When CaGeO3 (orthorhombic GdFeO3-type perovskite, Pnma) is measured, the bulk modulus is 198 GPa (ceramic, ultrasonic measurement). With r2SCAN, we obtain for cubic calcium metagermanate perovskite a bulk modulus of 206 GPa.
With Boltzmann equation in r²SCAN, we obtain for Cu2ZnGeTeS3 in Cm a share of the lattice thermal conductivity that is tunnelling between modes at 300 K by the Boltzmann equation in r2SCAN of 1.76 %, a ratio of the best direction's lattice thermal conductivity to the worst's at 300 K by the Boltzmann equation in r2SCAN of 1.25, a lattice thermal conductivity in its worst direction at 300 K by the Boltzmann equation in r2SCAN of 5.88 W/(m K), a mean width of the phonons, as a share of their frequency, at 300 K by the Boltzmann equation in r2SCAN of 2.76 % and a mean lattice thermal conductivity in r2SCAN at 300 K of 6.52 W/(m K).
With r²SCANh, we obtain for PbNi2V2O8 in I41cd a volume of 12.0 Å³/atom.
With HSE06, we obtain for tetragonal LiAgO in I4/mmm, #139 (temperature: 300) a lattice thermal conductivity in its best direction at 300 K by the Boltzmann equation in HSE06 of 5.25 W/(m K), a mean lattice thermal conductivity with one isotope of each element at 300 K by the Boltzmann equation in HSE06 of 4.48 W/(m K), a share of the heat-carrying phonons' scattering that is by four-phonon collisions at 300 K by the Boltzmann equation in HSE06 of 18.1 %, a free path beyond which half of the heat is carried at 300 K by the Boltzmann equation in HSE06 of 38.4 nm, a lattice thermal conductivity along a at 300 K by the Boltzmann equation in HSE06 of 4.05 W/(m K) and a lattice thermal conductivity along b at 300 K by the Boltzmann equation in HSE06 of 4.05 W/(m K).
With DD-r²SCANH with spin-orbit coupling, we obtain for gittinsite (CaZrSi$_2$O$_7$) an excess of the least direct gap over the band gap by DD-r2SCANH of 0.00 eV.
Calculations on monoclinic aluminium chloride in C2/m, #12 with HSE06 yield a calculated band gap of 6.58 eV.
Calculations on wolframite indium tantalate in P2/c, #13 (temperature: 300) with HSE06 yield a lattice thermal conductivity in its best direction at 300 K by the Boltzmann equation in HSE06 of 15.37 W/(m K), a mean lattice thermal conductivity with one isotope of each element at 300 K by the Boltzmann equation in HSE06 of 12.17 W/(m K), a share of the heat-carrying phonons' scattering that is by four-phonon collisions at 300 K by the Boltzmann equation in HSE06 of 3.7 %, a free path beyond which half of the heat is carried at 300 K by the Boltzmann equation in HSE06 of 46.8 nm, a lattice thermal conductivity along a at 300 K by the Boltzmann equation in HSE06 of 12.07 W/(m K) and a lattice thermal conductivity along b at 300 K by the Boltzmann equation in HSE06 of 9.06 W/(m K).
With r²SCAN+rVV10, we obtain for Ca2PBr in R-3m a shear modulus of 26 GPa and a Young's modulus of 64 GPa.
With r2SCAN, we obtain for Sm2(CN2)3 in C2/m a density of 4.68 g/cm³ and an energy above competing phases of -272 meV/atom.
With r²SCAN, Reuss's bound at 300 K, we obtain for Cu2MgSiSe4 in I-42m a Reuss bulk modulus at 300 K by r2SCAN of 63.7 GPa.
Calculations on tetragonal KCo$_2$As$_2$ in I4/mmm, #139 with r²SCAN+rVV10 yield a bulk modulus of 58 GPa.
Calculations on cubic MgV$_4$S$_8$ in F-43m, #216 with HSE06 yield a calculated band gap of 1.65 eV.